Compound	Symmetry	System	experimental value	Theory	Remark	Result
PdSe2	-	(11-20)-oriented slab, ≈8 Å thick, Pd → Mo substitution at the outermost Pd sites	-	DFT-r2SCAN	-	electron work function 5.41 eV
PtCu3Al3	R3m, #160	Hg substituting for Al (Hg_Al) (next to 9 Al and 3 Pt), 1 in every 12 substituted	-	DFT-PBEsol	-	energy of substitution 1.26 eV
Ba2CdB2O6	C2/m, #12	(100) surface, film thickness 8.5 Å	-	vdW-DF-cx	-	electron affinity χ 1.87 eV
Y6CoBiSb	P-6	-	-	DFT-PBEsol	-	formation energy per atom -0.58 eV/atom
HfN	P6_3/mmc, #194	Se substituting for N (Se_N), 1 in every 24 substituted	-	HISS	-	DOS within ~0.4 eV of EF 0.202 states/eV per atom
V5Pd	C2/m, #12	Cu substituting for Pd (Cu_Pd), 1 in every 4 substituted	-	DFT-PBEsol	-	DOS within ~0.4 eV of EF 1.065 states/eV per atom
Ca5VO6	C2/m, #12	neutral Ca-site vacancy (v_Ca) (site 2 of 3), supercell of 36 atoms	-	r²SCAN+D3(BJ)	not the ground state	cell spin magnetic moment 7 Bohr magnetons; largest single-site spin moment (m_max) 2.408 Bohr magnetons
VWC2	P4/mmm	-	-	PET-OMAD-S (machine-learned potential)	-	volume 9.6 Å3/atom
Ti4CrGe3	I4/mcm, #140	(101) surface, film thickness 8.8 Å	-	DFT-HSE06	-	electron work function 3.97 eV
Mg4CuGa	I422, #97	Cd substituting for Mg (Cd_Mg), 1 in every 16 substituted	-	DFT-PBEsol	-	energy of substitution 0.02 eV
Ru	R-3m, #166	-	-	HISS	-	DOS within ~0.2 eV of EF 0.651 states/eV per atom; Fermi-surface average of vF 6.989 10⁵ m/s
Be2Cu4Sn2PS7	Ima2, #46	dopant pair: middle	-	DFT-HSE06	-	computed ε(lowest unoccupied) − ε(highest occupied) 0.000 eV
LaRuPdSi2	I-4m2	-	-	DFT-PBEsol	-	volume 17.4 Å3/atom
SrCa2Zn2	I4/mmm, #139	(100) surface, film thickness 9.8 Å	-	TM	-	computed VBM–CBM gap 0.00 eV
Pd4Cu3InSn	Cm, #8	-	-	HSEsol	-	DOS within ~0.4 eV of EF 0.249 states/eV per atom; formation energy referenced to the C2/m phases of Pd4Cu3Sn2 and Pd4Cu3In2 -3.018 meV atom⁻¹
CdO	I4/m, #87	neutral Cd-site vacancy (V_Cd), supercell of 24 atoms	undoped CdO (Fm-3m): band gap 0.8 eV	DFT-HSE06	doubtful	computed widest DOS gap near the Fermi level EF 0.906 eV
RbSnCl3	Amm2, #38	(010) surface, film thickness 15.2 Å	-	rev-vdW-DF2	doubtful: it includes the strain energy of another functional's geometry	γ_surf 0.05 J/m^2
La2Au4CuGa3	P-4m2	-	-	HISS	-	DOS within ~0.4 eV of EF 0.409 states/eV per atom; Hill-averaged shear modulus GH 24.61 GPa; Young's modulus (Voigt–Reuss–Hill average) 68.26 GPa; second-order elastic constant C11 155.9 GPa; second-order elastic constant C12 46.41 GPa; second-order elastic constant C13 94.60 GPa
CV2	P-3m1, #164	Se substituting for C (Se_C), 1 in every 9 substituted	-	HSE12+SOC	-	DOS within ~0.4 eV of EF 0.344 states/eV per atom
Mn2PtNi9	P-3m1, #164	(0001) surface, film thickness 18.4 Å	-	DFT-PBEsol	-	electron work function 5.14 eV
TaNb2Al	P4/mmm, #123	Zr substituting for Ta (Zr_Ta), 1 in every 8 substituted	-	DFT-PBEsol	-	DOS within ~0.4 eV of EF 0.712 states/eV per atom
SrCaNi4Sn2	P-6m2, #187	-	-	DFT-HSE06	-	K0 67 GPa
L12 AuCu3	-	Zn substituting for Cu (Zn_Cu), 1 in every 24 substituted	-	r²SCAN+rVV10	doubtful	energy of substitution -0.32 eV
Mo2Co3Si4	Imm2	-	-	DFT-PBEsol	-	formation energy per atom -0.42 eV/atom